With r2SCAN meta-GGA, we obtain for cubic AuCr2Se4 [Fd-3m, cubic] a per-axis rms displacement of Au atoms from equilibrium at 298 K of 0.115 Å, a per-axis rms displacement of Cr atoms from equilibrium at 298 K of 0.095 Å and a per-axis rms displacement of Se atoms from equilibrium at 298 K of 0.095 Å. With r2SCAN meta-GGA, we obtain for RbNbO3 [P-1] (at 300 K) a κ_lat of 0.77 W m-1 K-1, a lattice thermal conductivity κ_pure of isotopically pure material of 0.77 W m-1 K-1, a phonon thermal conductivity for a grain size of 100 nm of 0.75 W m-1 K-1, a lattice thermal diffusivity of 0.41 mm²/s, a CV per unit volume of 1.89 MJ/(m³ K) and a heat-capacity-weighted anharmonic phonon linewidth as a percentage of frequency of 5.8. With r2SCAN+rVV10, we obtain for triclinic BaGa2SiSe6 [P1, triclinic] a mean phonon frequency ⟨ω⟩ for Ba atoms of 55 1/cm, a mean phonon frequency ⟨ω⟩ for Ga atoms of 181 1/cm, a mean phonon frequency ⟨ω⟩ for Si atoms of 374 1/cm and a mean phonon frequency ⟨ω⟩ for Se atoms of 145 1/cm. With r2SCAN meta-GGA, we obtain for MgZr2O5 [Cmcm] (at 600 K) a median mean free path of heat-carrying phonons of 30 nm, a median speed of heat-carrying phonons of 3.6 km s⁻¹ and a median τph (heat carriers) of 6.7 ps. With r2SCAN meta-GGA, we obtain for Na4ScSbO6 [C2] a mean Na on-site force constant of 74 N/m, a mean Sc on-site force constant of 256 N/m, a mean Sb on-site force constant of 560 N/m and a mean O on-site force constant of 184 N/m. Calculations on rhombohedral zinc(II) selenide [R3m, rhombohedral] (at 300 K) with r2SCAN meta-GGA yield a κL,a of 15 W m-1 K-1, a κph ∥ b of 15 W m-1 K-1 and a LTC along the c-axis of 14 W m-1 K-1. Experiment gives ZnSe (F-43m) a thermal conductivity of 19 W/(m K) (300 K). Experiment gives ZnSe (cubic, F-43m) a thermal conductivity of 18 W/(m K) (single crystal). With r2SCAN meta-GGA, we obtain for AlB2-type hafnium diboride a vibrational free energy F_vib at T = 50 K of 89 meV atom⁻¹, a vibrational free energy F_vib at T = 100 K of 88 meV atom⁻¹, a vibrational free energy F_vib at T = 200 K of 82 meV atom⁻¹, a vibrational free energy F_vib at T = 298 K of 71 meV atom⁻¹, a vibrational free energy F_vib at T = 600 K of 4 meV atom⁻¹ and a vibrational free energy F_vib at T = 1000 K of -136 meV atom⁻¹. Calculations on tetragonal BiCoSbO6 [P42nm, tetragonal] (at 600 K) with r2SCAN+U yield a cubic anharmonicity of the forces at classical thermal amplitudes as a percentage of the harmonic term of 20, a percentage contribution of four-phonon processes to the scattering of heat-carrying phonons of 7 and a percentage of lattice thermal conductivity from wave-like tunnelling of 7.